{"formula": "VSrCsO₄", "sg": "#11", "xc": "PBE", "computed band gap E_g [eV]": 3.98}
{"formula": "SnTb₂S₅", "sg": "#55", "xc": "r2SCAN", "heat of formation [eV per atom]": -1.69}
{"formula": "La₂Ca₃Ge₃", "sg": "#63", "xc": "r2SCAN", "heat of formation [eV per atom]": -0.81}
{"formula": "Ag₂KCsCl₄", "sg": "#82", "xc": "r2SCAN+rVV10", "heat of formation [eV per atom]": -1.44}
{"formula": "AuNaF₄", "sg": "#140", "xc": "HSE06", "computed E_g (direct) [eV]": 4.45, "volumetric mass density [g/cm3]": 5.70, "experiment": "density 5.88 g/cm³ (KBrF4 type, powder, X-ray density)"}
{"formula": "beta-Li₃N", "sg": "#194", "xc": "PBE", "volumetric mass density [g/cm3]": 1.67, "energy above the convex hull of competing phases [meV per atom]": 18, "E_coh [eV per atom]": 2.89, "experiment": "Li3N (P6/mmm): density 1.27 g/cm³"}
{"formula": "LiMn₆Ge₄Bi₂", "sg": "#38", "xc": "r2SCAN", "heat of formation [eV per atom]": 0.00}
{"formula": "KAuMoS4", "sg": "I-4", "xc": "r2SCAN", "volume per atom [Å³ per atom]": 26.1}
{"formula": "TeSe2", "sg": "R-3m", "xc": "r2SCAN+rVV10", "magnetic moment [μ_B/atom]": 0.00}
{"formula": "KLaCo2O5", "sg": "P4/mmm", "xc": "r2SCAN+U+rVV10", "heat of formation [eV per atom]": -1.97}
{"formula": "BeNiW", "sg": "#63", "xc": "r2SCAN", "magnetic moment [μ_B/atom]": 0.00}
{"formula": "K₂CsAs₇", "sg": "#146", "xc": "DD-r2SCANH with spin-orbit coupling", "computed band gap E_g [eV]": 2.84}
{"formula": "Co₂PaGe₂", "sg": "#139", "xc": "r2SCAN", "volume per atom [Å³ per atom]": 15.8}
{"formula": "CuSrIO₆", "sg": "#146", "xc": "r2SCAN", "volumetric mass density [g/cm3]": 4.69, "energy above the convex hull of competing phases [meV per atom]": 78, "E_coh [eV per atom]": 3.77}
{"formula": "Bi₃YbSrLi₅", "sg": "#107", "xc": "r2SCAN+rVV10", "volume per atom [Å³ per atom]": 23.7}
{"formula": "BiAgCa", "sg": "#186", "xc": "r2SCAN", "magnetic moment [μ_B/atom]": 0.00}
{"formula": "Mg3W2B10", "sg": "Cmmm", "xc": "PBE", "volume per atom [Å³ per atom]": 9.0}
{"formula": "AlOCl", "sg": "#59", "xc": "r2SCAN", "clamped-ion dielectric permittivity ε(∞)": 2.93}
{"formula": "Ni₄FeP", "sg": "#12", "xc": "r2SCAN", "volumetric mass density [g/cm3]": 8.34, "energy above the convex hull of competing phases [meV per atom]": 156, "E_coh [eV per atom]": 4.61, "total DOS at the Fermi energy [per eV per atom]": 0.60}
{"formula": "perovskite CrInO₃", "xc": "r2SCAN", "magnetic moment [μ_B/atom]": 0.00}
{"formula": "MnRbO₂", "sg": "#31", "xc": "r2SCAN+U+rVV10", "volumetric mass density [g/cm3]": 4.97, "energy above the convex hull of competing phases [meV per atom]": 51}
{"formula": "AuUO4", "sg": "P21/c", "xc": "r2SCAN", "magnetic moment [μ_B/atom]": 0.00}
{"formula": "KFeO2", "sg": "C2/c", "xc": "r2SCAN+U", "volume per atom [Å³ per atom]": 17.7, "experiment": "KFeO2 (Pbca): volume 15.55 Å³/atom (diffraction)"}
{"formula": "CuRb₂F₄", "sg": "#64", "xc": "PBE", "volume per atom [Å³ per atom]": 18.4}